First-principles data

hybrid DFT (HSE06) predicts that a SnSi3(11-20) slab (space group P3m1) (H-terminated 8.1 Å slab) has a computed band gap Eg of 2.16 eV.
DFT (PBEsol) predicts that a (110)-cut slab of InP (approximately 8 Å thick, with Sb on the outermost P sites) has a computed band gap Eg of 0.60 eV.
DFT-LDA predicts that a RbC8(10-10) slab (space group P6/mmm) (thickness t = 12.8 Å) has a computed band gap Eg of 0.00 eV. When bulk RbC8 (Fddd) is measured, the band gap is 0 eV (a metal, no gap).
DFT (PBE) gives a Sn2Mg2As3(11-20) slab (space group R3m) (thickness t = 10.1 Å) a computed band gap Eg of 0.00 eV.
HSE06+D3(BJ) predicts that a CuAuLi4Sb2(11-20) slab (space group R3m) (thickness t = 11.3 Å) has a computed band gap Eg of 0.42 eV.
DFT (PBEsol) gives a Sb4Se3Te3(110) slab (space group P-1) (thickness t = 10.5 Å) (remark: doubtful: the cells may differ in a second way, such as a distortion that only some of them made, so their differences needn't come from the stated change) a computed band gap Eg of 0.00 eV. When bulk Sb2Se1.5Te1.5 (alloy) is measured, the optical gap is 0.09 eV (optical properties).
hybrid DFT (HSE06) predicts that a SnRbCsF6(11-20) slab (space group P3m1) (thickness t = 6.2 Å) has a computed band gap Eg of 7.55 eV.
HSE06@PBE gives a cristobalite-like GeSe2(110) slab (space group I-42d) (thickness t = 8.2 Å) a computed band gap Eg of 2.37 eV. As measured, bulk GeSe2 (amorphous) has an optical gap of 2.2 eV (optical absorption).
LAK predicts that an InGaSb2(11-20) slab (space group P3m1) (thickness t = 4.5 Å) has a computed band gap Eg of 1.50 eV. Measurements on bulk Ga0.5In0.5Sb (alloy, F-43m) find a band gap of 0.34 eV.
DFT (PBE) gives a (001) film of MgCuAl2 (about 7 Å thick) a computed band gap Eg of 0.00 eV.
DFT (PBEsol) gives InScLa2O6 (space group P21/c) a computed band gap Eg of 4.20 eV.
optB88-vdW gives w-BN (space group P63mc) a computed band gap Eg of 5.48 eV. As measured, BN (hexagonal, P63/mmc) has a band gap of 6.0 eV (direct).
RPBE predicts that wurtzite BP (space group P63mc) has a computed band gap Eg of 1.06 eV. In the lab, BP (F-43m) shows a band gap of 2.1 eV.
hybrid DFT (HSE06) predicts that a nanosheet of Sn3ZrSe8 (space group P-3m1) (1L) has a computed band gap Eg of 0.88 eV.
GLLB-SC predicts that t-SnBaF4 has a computed band gap Eg of 5.71 eV.
HSE03 predicts that CuLaOSe (space group P4/nmm) has a computed band gap Eg of 2.49 eV. As measured, CuLaOSe (P4/nmm) has a band gap of 2.82 eV (tetragonal, direct).
DFT (PBEsol) predicts that Zr3GeO8 (space group I-42m) has a computed band gap Eg of 4.08 eV.
hybrid DFT (HSE06) gives a LuNaS2(11-20) slab (space group R-3m) (thickness t = 7.6 Å) a computed band gap Eg of 3.56 eV.
PBEsol+D3(BJ) gives a nanosheet of BiSb5Te9 (space group Cm) (N = 2 layers) a computed band gap Eg of 0.44 eV.
DFT (PBE) gives the (110) surface of L10 MnGa (space group P4/mmm) (13.4 Å film) a computed band gap Eg of 0.00 eV.
DFT (PBE) gives a LiC(100) slab (space group Immm) (thickness t = 7.3 Å) a computed band gap Eg of 3.40 eV.
GLLB-SC gives a nanosheet of MoWSe4 (space group C2/m) (N = 2 layers) a computed band gap Eg of 1.76 eV. Experimentally, Mo0.5W0.5Se2 (monolayer, P63/mmc) has an optical gap of 1.57 eV (monolayer, 300 K, photoluminescence).
HSE06@PBE predicts that the (0001) surface of α-Ga2O3 (space group R-3c) (6.7 Å film) has a computed band gap Eg of 4.73 eV. In experiments on bulk Ga2O3 (α, corundum, R-3c), the band gap is 5.1 eV.
DFT-LDA predicts that a sheet of PtS2 (space group P-3m1) (3 layers) has a computed band gap Eg of 0.49 eV. When PtS2 (1T layered, P-3m1) is measured, the band gap is 1.03 eV (few layers, film, 3.8 nm, 77 K, STS).
DFT (r2SCAN) gives a nanosheet of Ge2PBr (space group Pmn21) (N = 2 layers) a computed band gap Eg of 1.35 eV.
DFT (PBE) predicts that an Al2GaInP4(010) slab (space group Cm) (thickness t = 5.9 Å) has a computed band gap Eg of 0.54 eV.
WC gives a NbTaMgO6(001) slab (space group P-421m) (thickness t = 9.2 Å) a computed band gap Eg of 1.79 eV.
DFT (PBE) predicts that a ZrCs2PAs(100) slab (space group Immm) (thickness t = 10.3 Å) has a computed band gap Eg of 0.00 eV.
PBE0@PBE predicts that HfGe3Si2N8 (space group Pm) has a computed band gap Eg of 4.32 eV.
HSEsol predicts that a nanosheet of BiSb3Se4Te2 has a computed band gap Eg of 1.20 eV.
DFT (PBEsol) gives a nanosheet of Pt2Pb2S3Se5 a computed band gap Eg of 0.59 eV.
HSE06@PBE predicts that an AlGaO3(11-20) slab (space group R-3) (thickness t = 9.9 Å) has a computed band gap Eg of 3.88 eV. When AlGaO3 (alloy, R-3c) is measured, the band gap is 6.45 eV (film, XPS energy-loss onset).